Computed values

Formula & Symmetry & System & Theory & Remark & Result & experiment \\
\hline
27R-carborundum & - & - & r²SCANh & - & volume 10 Å³/atom & volume = 10.34 Å³/atom (27-layer polytype, diffraction) \\
PtVO$_4$ & Cmmm, No. 65 & pair: Pt V & a learned potential, in random cells that it relaxed and DFT didn't & - & ordering energy by a learned potential, in cells that it relaxed and DFT didn't 6 meV per atom & - \\
sulfur(IV) oxide & Aea2, No. 41 & - & HSE06 & - & calculated band gap 4.1 eV & - \\
HfZrO4 & P-4m2 & - & r²SCAN with the gap of HSE06, with independent particles & - & highest principal long-wave refractive index 2.16; energy of the single oscillator that stands for its dispersion 10.1 eV & - \\
Ba$_2$Hg(BO$_3$)$_2$ & C2/m, No. 12 & - & r²SCAN0 & - & magnetic moment 0.0 μB/atom & - \\
Ga$_3$N$_2$O$_2$F$_{11}$ & C2/m, No. 12 & - & r²SCAN+rVV10 & - & magnetic moment 0.0 μB/atom & - \\
CuZn$_2$GaTe$_4$ & I-4, No. 82 & temperature: 300 & Boltzmann equation in r²SCAN & - & mean lattice thermal conductivity in r2SCAN at 300 K 12.1 W/(m K); lattice thermal conductivity in its worst direction at 300 K by the Boltzmann equation in r2SCAN 11.15 W/(m K); ratio of the best direction's lattice thermal conductivity to the worst's at 300 K by the Boltzmann equation in r2SCAN 1.12; mean width of the phonons, as a share of their frequency, at 300 K by the Boltzmann equation in r2SCAN 0.92 %; share of the lattice thermal conductivity that is tunnelling between modes at 300 K by the Boltzmann equation in r2SCAN 0.96 % & - \\
Ca$_5$AsS$_4$ & I4/m, No. 87 & - & r²SCAN+rVV10 & - & spin polarisation of the current, negative for the minority spin -95 %; root-mean-square Fermi velocity 1.95 10⁵ m/s; lowest plasma frequency of any direction 0.92 eV; resistivity times mean free path 57.6 10⁻¹⁶ Ω m²; resistivity times mean free path, along the best axis 28.1 10⁻¹⁶ Ω m²; resistivity times mean free path, along the worst axis 121.4 10⁻¹⁶ Ω m² & - \\
zircon-type bismuth orthovanadate & - & - & r²SCAN+U & - & volume 14 Å³/atom & volume = 14.63 Å³/atom (diffraction) \\
HfTi2N & Cmmm & - & r2SCAN & - & volume 15 Å³/atom & - \\
La$_5$Mo$_2$O$_{12}$ & C2, No. 5 & - & r²SCAN+U & - & shear modulus 51 GPa; Young's modulus 135 GPa & - \\
Cs$_2$TlAsTe$_3$ & P2$_1$3, No. 198 & - & HSE06 & - & calculated band gap 1.9 eV & - \\
hexagonal GST-124 & R-3m, No. 166 & - & r²SCAN+rVV10 & - & formation energy -0.1 eV/atom & formation enthalpy = -79.14 kJ/mol (layered tetradymite-like, 298 K, silver-saturated, extrapolated from 455-505 K, EMF of galvanic cells) \\
ZnSc$_8$Hf$_4$Zr$_2$N$_{15}$ & I4/m, No. 87 & - & r2SCAN & - & volume 11 Å³/atom & - \\
ScZrS$_2$ & P6$_3$/mmc, No. 194 & - & PBEsol & - & volume 17 Å³/atom & - \\
Pb$_3$Th$_5$O$_4$ & P4/mmm, No. 123 & - & r2SCAN & the magnetic order is undecided & largest atomic moment 0.38 μB; magnetisation 0.04 T; size of the spin polarisation at Fermi level 2 %; lead of parallel spins over the best other order 0.0 meV per magnetic atom & - \\